DFT results

| compound | space group | system | method | remark | result | observed |
|---|---|---|---|---|---|---|
| orthorhombic ordered InSe<sub>0.5</sub>S<sub>0.5</sub> | Pmn2<sub>1</sub> | - | PET-OMat-S (machine-learned potential) | without LO-TO splitting | highest zone-center phonon 294 cm⁻¹ | - |
| rhombohedral SiTiN<sub>2</sub> | R-3m | (11-20) facet, 5.6 Å film | DFT-LDA | doubtful: it includes the strain energy of another functional's geometry | surface energy 2.8 J/m² | - |
| rhombohedral ordered PbS<sub>0.5</sub>Se<sub>0.5</sub> | R-3m | neutral Pb self-interstitial, 28-atom cell, from the pure elements | DFT (PBE) | - | formation energy 2.6 eV | - |
| anatase hafnium oxide | - | - | DFT (PBEsol) | - | calculated band gap 4.3 eV | HfO2 (phase not stated): band gap 5.55 eV |
| trigonal ordered SnS<sub>1.75</sub>Se<sub>0.25</sub> | P3m1 | - | rev-vdW-DF2 | - | calculated widest gap near the Fermi level 0.479 eV; calculated gap between filled and empty levels 0.479 eV | - |
| CdHgZn2Se2S2 | Pm | - | revTPSS | doubtful: it includes the strain energy of another functional's geometry | energy of mixing from CdHgZn2S4 and CdHgZn2Se4 in the Pm structure 6.404 meV/atom | - |
| trigonal Ga<sub>3</sub>Al<sub>3</sub>N<sub>5</sub>P | P3m1 | Al-site Mg (site 2 of 3), 1 in 9 | DFT (PBEsol) | - | density of states within about 0.4 eV of the Fermi level 0.038 states/eV per atom | - |
| Al3PN2 | Cmc21 | (110) surface, 15.1 Å film | HSE06 hybrid DFT | - | calculated band gap 3.3 eV | - |
| ThOSe | P4/nmm | - | HSE06 hybrid DFT | - | calculated smallest direct gap 1.651 eV | band gap 1.65 eV (single crystal, single-crystal optical absorption) |
| monoclinic Ti<sub>5</sub>Nb | Cm | (010) facet, 4.3 Å film | MACE-MPA-0 (machine-learned potential) | - | surface energy 1.8 J/m² | - |
| trigonal ZrAsBr | P3m1 | - | PBE+D3(BJ) | - | calculated smallest direct gap 1.598 eV | - |
| 3C-barium ruthenate | - | - | DFT (PBEsol) | - | lattice constant a 3.975 Å | a = 4.006 Å (powder X-ray diffraction) |
| rhombohedral MgZnSn<sub>2</sub>O<sub>6</sub> | R3 | Zn-site Al, 1 in 4 | DFT (PBE) | doubtful | substitution energy -2.3 eV | - |
| anti-CdI2-type dititanium oxide | - | (11-20) facet, 7.4 Å film | DFT (PBE) | - | surface energy 2.1 J/m² | - |
| monoclinic Mg<sub>2</sub>Mn<sub>3</sub>O<sub>8</sub> | C2/m | - | DFT (PBEsol) | - | largest spin moment on one atom 2.752 μB | - |
| orthorhombic ordered Ga<sub>0.5</sub>Al<sub>0.5</sub>As | Pmc2<sub>1</sub> | (010) facet, 6.9 Å film | PBE0@PBE | - | electron affinity 3.2 eV | - |